Computed values

magnesium boron nitride (Mg₃BN₃) in #123 (-1.2% [001] uniaxial strain) was studied in DD-r2SCANH, where its computed band gap equals 1.75 eV.
Within vdW-DF-cx, LaAu in #63 (constrained to the LaNi lattice) is found to have a computed band gap of 0.00 eV.
germanium(IV) sulfide (GeS₂) in #136 was studied in r2SCAN+D3(BJ), where its volume equals 19.6 Å³ per atom. Experimentally, GeS2 (I-42d) has a volume of 22.88 Å³/atom (diffraction).
Cd₂Hg₃S₃Se₂ in #44 (+1.2% equibiaxial strain in (001)) was studied in DFT (PBEsol), where its computed band gap equals 0.00 eV.
Within MACE-MPA-0 (machine-learned potential), TiZrWN₃ in #174 is found to have a volume of 10.5 Å³ per atom.
Within GW (G0W0 from r2SCAN), MgZn₄O₅ in #139 (+0.75% equibiaxial strain in (100)) is found to have a computed smallest direct gap of 4.034 eV. Experimentally, Zn0.8Mg0.2O (alloy, Fm-3m) has a smallest direct gap of 4.73 eV (film, abstract says band gap).
Sr₂K₂NiO₂Se₂ in #139 was studied in DFT (r2SCAN) (remark: doubtful), where its bulk modulus equals 53 GPa.
Within DFT (PBEsol), Ba3MoO6 in C2/m (remark: without LO-TO splitting) is found to have a highest zone-center phonon frequency of 747 cm⁻¹.
ZnBiAsSe in #160 (constrained to the ZnInAsSe lattice) was studied in PET-OMat-S (machine-learned potential), where its lowest optical phonon at the zone centre (negative if imaginary) equals 18.96 cm⁻¹.
Within SOGGA, In4P3Sb in Amm2 (-0.75% biaxial strain in the (100) plane) (remark: without LO-TO splitting) is found to have a highest zone-center phonon frequency of 313 cm⁻¹.
Within DFT (PBEsol), Y₂Sc₂AlN₅ in #71 is found to have a formation energy of -1.67 eV per atom.
Ca3GaO in Pm-3m was studied in PET-OMAD-S (machine-learned potential), where its volume equals 21.2 Å³ per atom.
BaPt₂Ni in #166 (constrained to the BaIr₂Ni lattice) was studied in DFT (r2SCAN), where its resistivity from phonons at 300 K (in the basal plane) equals 11.30 μΩ cm, its resistivity from phonons at 300 K (along c) equals 156.2 μΩ cm, its electron-phonon coupling constant λ equals 0.376 and its electrons' mean free path at 300 K equals 7.279 nm.
CsLiMgS2 in C2/m was studied in r2SCAN+rVV10, where its hole mass (harmonic mean over directions) equals 1.514 m_e.
Ga₅As₄Sb in #119 was studied in hybrid DFT (HSE06), where its formation energy equals -0.40 eV per atom.
Within PET-OMAD-S+D3(BJ) (machine-learned potential), TiSi2C3 in P3m1 (+0.5% biaxial strain in the (10-10) plane) is found to have a mean lattice thermal conductivity at 300 K of 118.5 W/(m K), a lattice thermal conductivity across the c axis at 300 K of 149.7 W/(m K), a lattice thermal conductivity along the c axis at 300 K of 56.15 W/(m K) and a mean lattice thermal conductivity at 300 K with a single isotope of each element of 133.1 W/(m K).
Y2Zr2GeSi in P4mm was studied in SCAN, where its density of states within about 0.2 eV of the Fermi level equals 0.754 states/eV per atom.
InAl₄Sb₅ in #119 was studied in hybrid DFT (HSE06) (remark: without LO-TO splitting), where its highest zone-center phonon frequency equals 338 cm⁻¹.
Within PET-OMAD-S (machine-learned potential), GaAlB₂N₄ in #160 is found to have a volume of 8.3 Å³ per atom.
CdHgZn2S4 in R3m was studied in DFT (PBEsol) (remark: without LO-TO splitting), where its highest zone-center phonon frequency equals 331 cm⁻¹.
YZn2Ge in P4/mmm was studied in SCAN+rVV10, where its volume equals 18.1 Å³ per atom.
Within DFT (PBEsol), SrCaO₄ in #13 is found to have a lowest optical phonon at the zone centre (negative if imaginary) of 93.87 cm⁻¹.
Within MS0, HfAuCuAl in #216 (constrained to the HfIrCuAl lattice) is found to have a density of states within about 0.2 eV of the Fermi level of 0.294 states/eV per atom and a mean Fermi velocity of 7.534 10⁵ m/s.
InZn₂ in #166 was studied in DFT (PBEsol) (remark: doubtful: the cell is unstable against strain in DFT), where its elastic constant C11 equals 47.08 GPa, its elastic constant C12 equals 63.32 GPa, its elastic constant C13 equals 46.35 GPa, its elastic constant C33 equals 90.62 GPa and its elastic constant C44 equals 19.83 GPa.
La2Rh4CoNiB2 in I4/mmm was studied in SevenNet-l3i5 (machine-learned potential), where its bulk modulus equals 149 GPa.
Ca₆Al₃GaAs₈ in #1 was studied in DFT (LDA), where its energy of mixing from Ca3Al2As4 and Ca3Ga2As4 in the C2/c structure equals -0.026 meV/atom.
Within hybrid DFT (HSE06), LaO₂ in #38 is found to have a lattice constant a of 4.297 Å, a lattice constant b of 3.736 Å, a lattice constant c of 11.55 Å, a density of 6.122 g/cm³, a mean distance to the nearest neighbour of 2.064 Å and a mean distance from La to its 4 nearest neighbours of 2.370 Å.
Ba₂BN₂H in #166 was studied in PET-MAD-S 1.6 (machine-learned potential), where its lowest optical phonon at the zone centre (negative if imaginary) equals 37.27 cm⁻¹.
In₂Se₂BrI in #8 was studied in rVV10 (remark: doubtful: it relaxed to a cell whose proportions differ from the given one's by over 8%), where its bulk modulus equals 20 GPa.
Cs₂SnCl₃Br in #107 was studied in SevenNet-0 (machine-learned potential), where its volume equals 40.7 Å³ per atom.
Within DFT (r2SCAN), In₂Al₂PAs₃ in #160 (sheared by +2.25% between the [11̄00] and [112̄0] axes) is found to have a lowest optical phonon at the zone centre (negative if imaginary) of 44.57 cm⁻¹.
Within hybrid DFT (HSE06), Cd3MgS3Te in R3m is found to have a volume of 27.1 Å³ per atom.